Compound, Symmetry, Case, Theory, Remark, Result, expt.
NaBeB4, Cmcm, (010) surface, r2SCAN+rVV10, -, work function 2.49 eV, -
Cu3AgO2, I4132, "temperature: 600, bands: hse06, carriers: electrons, doping: 19", "derived from AMSET without the carriers' screening of phonons (r2SCAN's bands fitted to HSE06's, with spin-orbit coupling), and from the phonons' Boltzmann equation (r2SCAN+U)", -, "figure of merit zT at 600 K and optimal electron doping, with κ_l scaled from its 300 K value 0.41", -
Cs2Te2S, Pnma, -, r2SCAN+rVV10, -, average volume per atom 39.1 Å³ per atom, -
KCdInSb2, Pnma, -, rev-vdW-DF2, -, enthalpy of formation -0.26 eV/atom, -
In2CaSbAs, P-3m1, -, HSE06+D3, -, enthalpy of formation -0.59 eV/atom, -
PtSn4, Ccce, -, r²SCAN, -, K_0 70 GPa, -
MgZnF4, Cmmm, -, r²SCAN, -, enthalpy of formation -3.21 eV/atom, -
ordered Hg0.5Cd0.5I2, P-1, -, "at 0 K, the Pockels tensor", -, largest linear electro-optic coefficient at constant strain 0.00 pm/V; max. n³r^S/ε (ε parallel to the field) 0.00 pm/V; n³r^S in the optimum orientation 0.0 pm/V, -
ordered Ga2Te1.5Se1.5, P1, -, HSE06, -, theoretical energy gap 2.00 eV, -
MnMgO2, R-3m, -, "derived from harmonic phonons (r2SCAN+U, with PBEsol+U's Born charges)", -, harmonic C_V per unit volume at 298 K from r2SCAN with a Hubbard U correction 3.27 MJ/(m³·K), -
TaCuAgCsTe4, Pma2, -, r²SCAN, -, net magnetic moment μ 0.00 μ_B/atom, -
BaLi2SiS4, I-42m, (110)-oriented surface, r²SCAN, -, E_surf 0.52 J/m2, -
Au3PdNa2, R-3m, -, r²SCAN, -, "principal plasma energy ratio ħω_p,mid/ħω_p,max 1; α_sol (flat surface) 39 %; red-green coordinate a* minus yellow-blue coordinate b* 1.0", -
SnAs, R3m, -, r2SCAN+rVV10, -, enthalpy of formation -0.06 eV/atom, -
Ir5Si3, P4/nmm, -, r²SCAN, -, net magnetic moment μ 0.00 μ_B/atom, -
VInO4-V, -, -, HSE06, -, average volume per atom 10.9 Å³ per atom, VInO4 (Cmcm): volume 13.53 Å³/atom (diffraction)
SiO2, P61, -, r²SCAN, -, static k value 3.9, "SiO2 (amorphous, fused silica): static permittivity 4 (DC)"
InS, P63/mmc, -, HSE06+D3, -, theoretical minimum direct band gap 1.70 eV; theoretical energy gap including spin-orbit interaction 1.70 eV; ρ 4.80 g/cm^3; E_hull (compound itself excluded from the hull) 29 meV/atom, "InS (Pnnm): smallest direct gap 2.45 eV (single crystal, 290 K, electroreflectance), density 5.18 g/cm³; InS (orthorhombic, Pnnm): band gap 2.11 eV (single crystal, 10 K, optical absorption)"
VTiC2, Pmmn, spin-orbit: if heavy, r2SCAN with the coupling to phonons, -, "electronic heat capacity coefficient calculated with r2SCAN, after any correction for spin-orbit interaction 7.23 mJ/(mol K²)", -
Sn3TiO8, Cmmm, -, r²SCAN, -, net magnetic moment μ 0.00 μ_B/atom, -
Ta3Be2AlC, Fd-3m, -, r²SCAN, -, theoretical energy gap 0.00 eV, -
ordered Ge0.75Si0.25S2, I-4, (301)-oriented surface, r2SCAN+rVV10, may be polar, E_surf 0.63 J/m2, -
ZrO, C2/m, -, "a learned potential, harmonic, on a structure that the potential relaxed and DFT didn't", -, "lowest zone-center optical phonon frequency (MLIP, imaginary shown as negative) 132 1/cm; maximum phonon frequency at Γ from a machine-learned interatomic potential (no NAC) 540 1/cm; lowest cell-doubling zone-boundary phonon frequency (MLIP, imaginary modes shown as negative) 73 1/cm; MLIP minimum phonon frequency ω_min (negative if imaginary, otherwise 0) 0 1/cm; maximum phonon frequency (machine-learning potential) 544 1/cm; MLIP-predicted mean phonon wavenumber 305 1/cm", -
SnTi16Pb14BaO48, P4mm, -, "r2SCAN, an upper bound", -, E_nonpolar − E_polar 34.1 meV/atom; ferroelectric switching barrier 34.1 meV/atom, -
Nb4Ta2Ca3O12, Pmm2, -, r²SCAN, -, modulus of elasticity in shear 89 GPa; Young's modulus E 227 GPa, -
PtSnSe, Pbca, -, HSE06 with spin-orbit coupling, -, theoretical energy gap 0.55 eV, -
Ti2MnO5, Cmcm, (110)-oriented surface, r2SCAN+U, -, E_surf 0.85 J/m2, -
PbBa3S4, Pm-3m, -, r2SCAN+rVV10, -, K_0 49 GPa, -
RhAuPtCaO6, P2/m, -, r²SCAN, -, theoretical energy gap 0.00 eV, -
TaCu3Te3Se, R3m, -, r²SCAN, -, enthalpy of formation -0.39 eV/atom, -
La2ZnO4, Pnma, -, DD-r2SCANH with spin-orbit coupling, -, "DD-r²SCANH direct–fundamental gap difference E_g,dir − E_g 0.04 eV", -
Cu2NdBS4, P3121, -, r²SCAN, -, enthalpy of formation -1.03 eV/atom, -